- In4Ga2P5As (Pm, no. 6), neutral Ga on the In site (site 2 of 4), 24-atom cell: PBEsol+D3(BJ) calculated largest energy gap near the Fermi level 0.374 eV, calculated gap between the highest occupied and lowest unoccupied levels 0.374 eV
- nickel carbodiimide (Cmcm, no. 63), neutral C on the N site, 32-atom cell: B3LYP (remark: doubtful) calculated largest energy gap near the Fermi level 1.258 eV, calculated gap between the highest occupied and lowest unoccupied levels 0.000 eV, net spin magnetic moment per cell 1 μ_B
- francium gold selenide (FrAuSe) (Cmcm, no. 63), Hg-on-Au substitution, 12.5% Hg: DD-r2SCANH (remark: doubtful) calculated largest energy gap near the Fermi level 1.815 eV
- ordered Hf0.5Zr0.5OSe (Pmm2, no. 25), neutral Hf on the Zr site, 24-atom cell: HSE06@PBE calculated largest energy gap near the Fermi level 1.846 eV, calculated gap between the highest occupied and lowest unoccupied levels 1.846 eV
- Ba3SiO5 (I4/mcm), Mn substituting for Si, 1 in 4: HSE calculated largest energy gap near the Fermi level 3.037 eV, calculated gap between the highest occupied and lowest unoccupied levels 3.037 eV, net spin magnetic moment per cell 3 μ_B, max. atomic spin moment ms 2.458 μ_B
- Ba6HfO8 (Fm-3m), neutral Ba interstitial, 30-atom cell: MS1 (remark: doubtful: the moment doesn't fit the electron count, so bands are partly filled on this k-mesh) calculated largest energy gap near the Fermi level 1.763 eV, calculated gap between the highest occupied and lowest unoccupied levels 0.000 eV
- zinc-blende magnesium selenide: HSE calculated largest energy gap near the Fermi level 3.604 eV, calculated gap between the highest occupied and lowest unoccupied levels 3.604 eV [experiment: band gap = 4.05 eV (zinc blende, 300 K)]
- VTe2H (R3m, no. 160): r2SCAN0 calculated largest energy gap near the Fermi level 2.433 eV, calculated gap between the highest occupied and lowest unoccupied levels 2.433 eV
- calcium yttrium silver sulfide (CaYAgS3) (C2/m, no. 12): HSE calculated largest energy gap near the Fermi level 1.590 eV, calculated gap between the highest occupied and lowest unoccupied levels 1.590 eV
- beryllium indium aluminum selenide (BeInAlSe4) (I-4, no. 82), neutral Al on the Be site, 56-atom cell: GGA-PBEsol calculated largest energy gap near the Fermi level 1.505 eV, calculated gap between the highest occupied and lowest unoccupied levels 0.000 eV
- ordered Sn0.25Ge0.75Se0.25Te0.75 (Pm, no. 6): evGW@r2SCAN calculated largest energy gap near the Fermi level 0.472 eV, calculated gap between the highest occupied and lowest unoccupied levels 0.472 eV
- black phosphorus (Cmce, no. 64), C on a lattice site, 1 in 24: HSE06+D3(BJ) calculated largest energy gap near the Fermi level 0.331 eV, calculated gap between the highest occupied and lowest unoccupied levels 0.000 eV [experiment: undoped P (orthorhombic black phosphorus (A17), Cmce): band gap = 0.35 eV]
- NaY3SiS7 (P63, no. 173): HSE calculated largest energy gap near the Fermi level 3.127 eV, calculated gap between the highest occupied and lowest unoccupied levels 3.127 eV
- double perovskite MgLa2GeO6, Pb-on-La substitution, 1 in 6: DSH calculated largest energy gap near the Fermi level 4.200 eV, calculated gap between the highest occupied and lowest unoccupied levels 1.963 eV, net spin magnetic moment per cell 1 μ_B, max. atomic spin moment ms 0.242 μ_B
- wurtzite gallium arsenide (P63mc, no. 186), Ta-on-Ga substitution, 1 in 24: HSE calculated largest energy gap near the Fermi level 0.891 eV, calculated gap between the highest occupied and lowest unoccupied levels 0.891 eV, net spin magnetic moment per cell 2 μ_B, max. atomic spin moment ms 1.116 μ_B [experiment: undoped GaAs (F-43m): band gap = 1.42 eV (300 K, bulk)]
- Al3N2P (Cm): HSE calculated largest energy gap near the Fermi level 0.975 eV, calculated gap between the highest occupied and lowest unoccupied levels 0.975 eV